Calculations on Tl2S (thallium sulfide) (space group P-3m1, No. 164) with r²SCAN+rVV10 yield a volume of 30.0 Å^3/atom. Experiment gives it a volume of 28.71 Å³/atom (diffraction).

With GGA-PBE, we obtain for the Ag Σ5(210) STGB with B–Zr co-segregation an interfacial work of separation of 1.55 J/m2, a segregation energy for the most loosely bound solute of -1.50 eV and a GB excess volume of 0.959 Å.